First-principles data

We ran r²SCAN+rVV10 on SrPb2SnTe4 [R-3m] and found that its bulk modulus is 43 GPa.
When the Zn₄CdSe₅ (001) surface [I4̄m2] is calculated with r2SCAN, the surface energy is 0.55 J/m².
Experiment gives Ag2ZnGeS4 (I-42m) a band gap of 2.5 eV (tetragonal). We ran HSE06 on Ag2ZnGeS4 [I-42m] and found that its calculated least direct gap is 1.75 eV.
When W₇Ta [P4/mmm] is calculated with r2SCAN, the volume is 16.1 Å³ per atom.
We ran r2SCAN on Al₆S₇ [P2₁/m] and found that its formation energy is -0.94 eV per atom.
When Zn₃CdO₄ [P4̄3m] is calculated with r²SCAN+rVV10, the magnetic moment is 0.00 μB per atom.
We ran r²SCAN+rVV10 on Pd₂Se₃ [Pbcn] and found that its shear modulus is 27 GPa and its Young's modulus is 75 GPa.
We ran r²SCAN's bands fitted to HSE06's (with spin-orbit coupling) on AgZnGaSe3 [Cm] and found that its band gap of the bands used, in HSE06 with spin-orbit coupling is 1.10 eV.
When Ga₂CuAsTe₂ [Cmc2₁] is calculated with r²SCAN+rVV10, the volume is 25.7 Å³ per atom.
We ran HSEsol on ZnGeAsP [I2₁2₁2₁] and found that its static dielectric constant is 12.3.
In the lab, CaTeO4 (Pna21) shows a volume of 16.87 Å³/atom (293 K, diffraction). When calcium tellurate [Pbcn] is calculated with r²SCANh, the volume is 13.7 Å³ per atom.
We ran r²SCAN, quasi-harmonic to first order on Rh₆CaSi₃As [P6̄m2] and found that its mean linear thermal expansion at 300 K by r2SCAN is 8.7 10⁻⁶/K, its mean linear thermal expansion from 300 to 1000 K by r2SCAN is 9.35 10⁻⁶/K, its mean Grüneisen parameter at 300 K by r2SCAN is 1.98 and its thermal pressure coefficient at 300 K by r2SCAN is 5.10 MPa/K.
We ran r²SCAN+rVV10 on CuCeCsS₃ [Cmcm] and found that its lattice thermal conductivity along a at 300 K by the Boltzmann equation in r2SCAN is 3.26 W/(m K), its lattice thermal conductivity along b at 300 K by the Boltzmann equation in r2SCAN is 1.10 W/(m K), its lattice thermal conductivity along c at 300 K by the Boltzmann equation in r2SCAN is 2.54 W/(m K), its free path beyond which half of the heat is carried at 300 K by the Boltzmann equation in r2SCAN is 16.3 nm, its mean lattice thermal conductivity with one isotope of each element at 300 K by the Boltzmann equation in r2SCAN is 2.32 W/(m K) and its share of the heat-carrying phonons' scattering that is by four-phonon collisions at 300 K by the Boltzmann equation in r2SCAN is 13.7 %.
When the L12 Ir₃Ti (221) surface [Pm3̄m] is calculated with r2SCAN, the work function is 4.72 eV.
When Ta₃In₂S₆ [R32] is calculated with r2SCAN, the shear modulus is 27 GPa and the Young's modulus is 63 GPa.
We ran B3LYP on ZrCuLiTe₃ [Pnma] and found that its volume is 29.4 Å³ per atom.
When Cr₃Cs₂Te₆ [C2/m] is calculated with r2SCAN, the bulk modulus is 29 GPa.
When BeZn₃S₄ [R3m] is calculated with r²SCAN's bands fitted to HSE06's (with spin-orbit coupling), the band gap of the bands used, in HSE06 with spin-orbit coupling is 3.85 eV.
We ran HSE06 on TlYSe4 [P4/nbm] and found that its lattice thermal conductivity along a at 300 K by the Boltzmann equation in HSE06 is 1.41 W/(m K), its lattice thermal conductivity along b at 300 K by the Boltzmann equation in HSE06 is 1.41 W/(m K), its lattice thermal conductivity along c at 300 K by the Boltzmann equation in HSE06 is 0.46 W/(m K), its free path beyond which half of the heat is carried at 300 K by the Boltzmann equation in HSE06 is 5.8 nm, its mean lattice thermal conductivity with one isotope of each element at 300 K by the Boltzmann equation in HSE06 is 1.10 W/(m K) and its share of the heat-carrying phonons' scattering that is by four-phonon collisions at 300 K by the Boltzmann equation in HSE06 is 17.3 %.
We ran r2SCAN on HfZr3N2 [P-3m1] and found that its bulk modulus is 161 GPa.
When Hf2Ni2Si3 [C2/m] is calculated with r2SCAN, the bulk modulus is 164 GPa.
When BaTi2O5 (C2) is measured, the thermal conductivity is 0.0302 W/(cm K) (328.3 K). We ran r2SCAN on BT2 [C2] and found that its lattice thermal conductivity along a at 300 K by the Boltzmann equation in r2SCAN is 2.71 W/(m K), its lattice thermal conductivity along b at 300 K by the Boltzmann equation in r2SCAN is 3.09 W/(m K), its lattice thermal conductivity along c at 300 K by the Boltzmann equation in r2SCAN is 2.46 W/(m K), its free path beyond which half of the heat is carried at 300 K by the Boltzmann equation in r2SCAN is 30.7 nm, its mean lattice thermal conductivity with one isotope of each element at 300 K by the Boltzmann equation in r2SCAN is 2.73 W/(m K) and its share of the heat-carrying phonons' scattering that is by four-phonon collisions at 300 K by the Boltzmann equation in r2SCAN is 10.3 %.
We ran r²SCAN+rVV10 on Ag₃SbTe₃ [R3̄] and found that its magnetic moment is 0.00 μB per atom.
We ran r²SCAN+rVV10 on the (103) surface of MgHgZn2Se4 [I-42m] and found that its surface energy is 0.59 J/m².